DFT results

Calculations on a neutral O vacancy (V(O)) (next to 3 Bi and 1 Pb) in Bi1 F1 O2 Pb1 in P21/m, monoclinic (30-site supercell) with DFT (r2SCAN) yield a calculated largest gap near EF of 1.370 eV and a calculated HOMO-LUMO energy gap ΔEHL of 1.370 eV.

Calculations on As on the Se site (As(Se)) (site 1 of 4) in Cd3 Pb1 Se4 in Pm, monoclinic (dopant: As, 6.25%) with hybrid DFT (HSE06) yield a calculated largest gap near EF of 0.324 eV, a calculated HOMO-LUMO energy gap ΔEHL of 0.221 eV, a M_tot per cell of 1 μB and a highest spin magnetic moment among all atomic sites of 0.199 μB.

Calculations on an isolated sheet of Cr1 In1 S3 with hybrid DFT (HSE06) yield a calculated largest gap near EF of 2.229 eV, a calculated HOMO-LUMO energy gap ΔEHL of 2.229 eV and a highest spin magnetic moment among all atomic sites of 3.021 μB.

With hybrid DFT (HSE06), we obtain for Cd substituting for P in Mg2PN3 in Cmc21 (12.5% Cd) a calculated largest gap near EF of 3.007 eV, a M_tot per cell of 3 μB and a highest spin magnetic moment among all atomic sites of 0.663 μB. Experimentally, undoped Mg2PN3 (Cmc21) has an optical gap of 5.0 eV (at an unstated temperature, by diffuse reflectance spectroscopy).

With DFT-LDA, we obtain for an isolated sheet of Bi2 Sb2 Sc2 Te9 a calculated largest gap near EF of 0.877 eV and a calculated HOMO-LUMO energy gap ΔEHL of 0.877 eV.

Calculations on Ag2 Rb2 Se2 Te2 Zr1 in C2, monoclinic with hybrid DFT (HSE06) yield a calculated largest gap near EF of 2.439 eV and a calculated HOMO-LUMO energy gap ΔEHL of 2.439 eV.

Calculations on Cd6 S1 Se3 Te2 in Cm, monoclinic with r2SCAN+D4 yield a calculated largest gap near EF of 0.984 eV and a calculated HOMO-LUMO energy gap ΔEHL of 0.984 eV.

Calculations on Cd5 Mg1 Te6 in P-4m2, tetragonal with BEEF-vdW yield a calculated largest gap near EF of 0.787 eV and a calculated HOMO-LUMO energy gap ΔEHL of 0.787 eV.

With DFT (r2SCAN), we obtain for Bi on the Ge site (Bi(Ge)) in alpha-germanium telluride in R3m, rhombohedral (site fraction 1/27) a calculated largest gap near EF of 0.587 eV and a calculated HOMO-LUMO energy gap ΔEHL of 0.000 eV. In experiments on undoped GeTe (R3m), the optical gap is 0.8 eV (crystalline, approximate absorption edge, probably Burstein-shifted above the true gap).

With CAM-B3LYP, we obtain for CdHg3ZnTe5 in R3m a calculated largest gap near EF of 2.545 eV and a calculated HOMO-LUMO energy gap ΔEHL of 2.545 eV.

With GW (G0W0 from r2SCAN), we obtain for Sn on the Al site (Sn(Al)) in aluminate sodalite Sr4Al6O12S (site fraction 1/12) a calculated largest gap near EF of 3.073 eV and a calculated HOMO-LUMO energy gap ΔEHL of 1.731 eV.

With hybrid DFT (HSE06), we obtain for Cs4 Li1 Ni5 S8 in P1, triclinic (intermediate pair configuration) (remark: doubtful) a calculated largest gap near EF of 1.375 eV.

Calculations on Ge on the As site (Ge(As)) (site 3 of 4) in Al4 As4 In1 P1 in R3m, rhombohedral (site fraction 1/16) with hybrid DFT (HSE06) (remark: doubtful: the k-mesh, or the interpolation on it, may be too coarse) yield a calculated largest gap near EF of 1.371 eV, a M_tot per cell of 0.000 μB and a highest spin magnetic moment among all atomic sites of 0.000 μB.

With PBE0, we obtain for S on the Te site (S(Te)) (site 5 of 7) in Cd5 Mg1 Te7 Zn1 in R3m, rhombohedral (site fraction 1/21) a calculated largest gap near EF of 2.244 eV and a calculated HOMO-LUMO energy gap ΔEHL of 2.244 eV.

With DFT (PBEsol), we obtain for Ag1 B1 Hg2 S4 in Pmn21, orthorhombic a calculated largest gap near EF of 0.625 eV and a calculated HOMO-LUMO energy gap ΔEHL of 0.625 eV.

With CAM-B3LYP, we obtain for Se on the Zn site (Se(Zn)) (site 2 of 3) in 6H-zinc sulfide (site fraction 1/18) (remark: doubtful: the cell isn't fully relaxed) a calculated largest gap near EF of 5.038 eV and a calculated HOMO-LUMO energy gap ΔEHL of 5.038 eV. When undoped ZnS (6H, P63mc) is measured, the band gap is 3.84 eV.